{"compound": "SrCd2", "system": "(110)-cut slab, about 11 Å thick, with Ag for the outermost Cd", "method": "r2SCAN meta-GGA", "E_vac − EF [eV]": 3.13}
{"compound": "AgCuGa2Se2Te2", "space_group": "C2", "system": "I substituting for Te (ITe), 1 in 10", "method": "DFT (PBEsol)", "remark": "doubtful", "substitution energy E_sub [eV]": 0.39}
{"compound": "Mg2Cd3Hg3Se2Te6", "space_group": "P1", "method": "PET-MAD-S 1.6+D3(BJ) (machine-learned potential)", "E_f [eV atom⁻¹]": -0.56}
{"compound": "Ba2HgO2Br2", "space_group": "C2/m", "system": "S substituting for Br, 1 in 8", "method": "HSE06 hybrid DFT", "remark": "doubtful", "largest on-site spin moment [μ_B]": 0.712}
{"compound": "scheelite-type KRuO4", "method": "DFT (PBEsol)", "cell volume per atom [Å^3/atom]": 16.7, "measured": "volume 17.03 Å³/atom (diffraction)"}
{"compound": "WPt3", "space_group": "P63/mmc", "method": "HSE06 hybrid DFT", "DOS within ~0.4 eV of EF [states/eV per atom]": 0.444}
{"compound": "MgNiIn (100)", "space_group": "Pnma", "system": "4.3 Å film", "method": "r2SCAN meta-GGA", "⟨dNN⟩ [Å]": 2.470, "z_max − z_min of the slab's atomic positions [Å]": 2.641, "minimum interatomic distance [Å]": 2.446}
{"compound": "Zr2Pt2GaBi", "space_group": "I-42d", "method": "PET-OMat-S (machine-learned potential)", "remark": "without LO-TO splitting", "ω_max(Γ) [1/cm]": 220}
{"compound": "LaZr8", "space_group": "I4/mmm", "method": "PET-OMAD-S (machine-learned potential)", "Voigt–Reuss–Hill shear modulus [GPa]": 12.44, "VRH Young's modulus [GPa]": 35.34, "elastic stiffness constant C11 [GPa]": 96.90, "elastic stiffness constant C12 [GPa]": 53.74, "elastic stiffness constant C13 [GPa]": 71.83, "elastic stiffness constant C33 [GPa]": 75.16}
{"compound": "NiTi", "space_group": "Pnma", "system": "Mo substituting for Ti (MoTi), 1 in 16", "method": "r²SCAN+SOC", "DOS within ~0.4 eV of EF [states/eV per atom]": 0.886}
{"compound": "WRu3Ge4", "space_group": "R3", "system": "neutral Ru vacancy, 32-atom cell", "method": "HSE06 hybrid DFT", "DOS within ~0.4 eV of EF [states/eV per atom]": 0.408}
{"compound": "HgZn2Se2Te (11-20)", "space_group": "P3m1", "system": "4.2 Å film", "method": "MACE-MPA-0 (machine-learned potential)", "surface energy per unit area [J m-2]": 0.13}
{"compound": "Pd13Ag3", "space_group": "Amm2", "system": "Au substituting for Pd (AuPd) (site 5 of 7), 1 in 26", "method": "SevenNet-0 (machine-learned potential)", "substitution energy E_sub [eV]": -0.23}
{"compound": "Hf5N4 (100)", "space_group": "I4/m", "system": "14.2 Å film", "method": "HSE06 hybrid DFT", "calculated Eg [eV]": 0.00}
{"compound": "Pd2AuAg2In2 (100)", "space_group": "C2/m", "system": "4.6 Å film", "method": "HSE06 hybrid DFT", "remark": "doubtful", "DOS within ~0.2 eV of EF [states/eV per atom]": 0.302}
{"compound": "BaZnGe", "space_group": "P63/mmc", "system": "(11-20) surface, 8.8 Å film", "method": "HSE06 hybrid DFT", "calculated lowest direct bandgap [eV]": 0.537}